| Compound | Symmetry | Case | Theory | Remark | Result | expt. |
|---|---|---|---|---|---|---|
| lithium lanthanum tungstate | P-1 | (100) facet, on: anion | r2SCAN | - | H adsorption energy at an anion site 0.69 eV | - |
| Ti6C5 | C2/m | W at infinite dilution | r2SCAN | - | tungsten heat of solution -0.05 eV; solution energy of W at the solubility limit -0.05 eV; lattice volume change per dissolved tungsten atom -0.5 Å^3 | - |
| MnPdGe | P-62m | (10-11) facet | r2SCAN | - | work function 4.40 eV | - |
| 2H-NbS2 | P63/mmc | - | r2SCAN+rVV10 | - | layer exfoliation energy 22.88 meV/Å² | - |
| Sr3MgTe4 | P4/mmm | - | HSE06 | - | calculated band gap Eg 2.14 eV | - |
| BaCa7Hf12O32 | Cm | - | r2SCAN | - | formation energy -3.61 eV atom⁻¹ | - |
| Ta2Pt3S8 | Pbam | - | r2SCAN, on the structure from r2SCAN, of the electrons alone, at long wavelengths | - | refractive index from the r2SCAN meta-GGA 3.206; Δn (r2SCAN) 0.455 | - |
| SmAgO2 | R-3m | - | r2SCAN | 4f levels left out | calculated band gap Eg 2.94 eV | - |
| normal spinel magnesium orthostannate | Fd-3m | - | a search for surface states (r2SCAN) | may differ on a face or cut of like energy; a learned potential puts a cut that couldn't be used 0.15 J/m² lower | surface band gap (semilocal DFT) 1.39 eV | - |
| Ca2Bi10O17 | P1 | Ga_i defect | the study of a defect (r2SCAN+rVV10, against HSE06's band edges) | - | energy of formation of the defect with the Fermi energy at the gap centre, in the growth limit that favours it 0.99 eV; formation energy of the interstitial with the Fermi level at midgap, referenced to the pure element -1.12 eV | - |
| Zr4GaC2 | Cmcm | Cl at infinite dilution | r2SCAN | - | C-site substitutional solution enthalpy of Cl -1.98 eV; solution energy of Cl on the C site at saturation 1.17 eV; misfit volume of substitutional chlorine on the carbon sublattice 9.6 Å^3 | - |
| CdZn4S5 | P6_3mc | - | r2SCAN | - | donor level depth EC − ED (hydrogenic model) 39.4 meV; orbit radius of a donor electron in the hydrogenic model 21.1 Å; static relative permittivity εr screening a point charge 8.6 | - |
| Ca2Ge7O16 | P-4b2 | (201) facet | r2SCAN | - | surface energy σ 1.07 J m⁻² | - |
| MgCd4O5 | P3m1 | - | r2SCAN | - | calculated band gap Eg 0.18 eV | - |
| Ca6Sn2O | Fm-3m | - | r2SCAN+rVV10 | with most of the surface rearranged | elongation of the equilibrium crystal shape 1; flatness of the minimum-surface-energy crystal shape 1; Wulff area fraction of the main facet family 86 %; average surface energy γ_avg of the Wulff particle 0.845 J m⁻²; energy of formation for a particle 5 nanometres in size -1.081 eV atom⁻¹; equilibrium morphology sphericity 0.93 | - |
| Sr2Pt4As2P | I-4m2 | - | r2SCAN | the magnetic order is undecided | net spin moment 0.00 μ_B/atom | - |
| CeAu5Cd | I-4m2 | - | r2SCAN | - | formation energy -0.50 eV atom⁻¹ | - |
| Tm4HfN5 | I4/m | - | r2SCAN | - | formation energy -2.12 eV atom⁻¹ | - |
| Sr2Si5N8 | Pmn2_1 | - | r2SCAN | - | incompressibility 169 GPa | - |
| Ti2CuGa | P4/mmm | (111) facet | r2SCAN | - | surface energy σ 1.81 J m⁻² | - |
| Zr4BN | R-3m | - | r2SCAN | - | volume 17.5 Å³ per atom | - |
| W2NiB2 | Immm | (121) facet, spin polarisation off | r2SCAN | - | work function 4.63 eV | - |
| CBTS | P3_121 | - | HSE06 | - | calculated smallest valence-to-conduction band separation at the same k-point 1.61 eV | band gap = 1.96 eV (powder, 295 K, diffuse reflectance) |
| Y3Zr2Sb3 | P6_3/mcm | (10-10) facet | r2SCAN+rVV10 | - | work function 4.07 eV | - |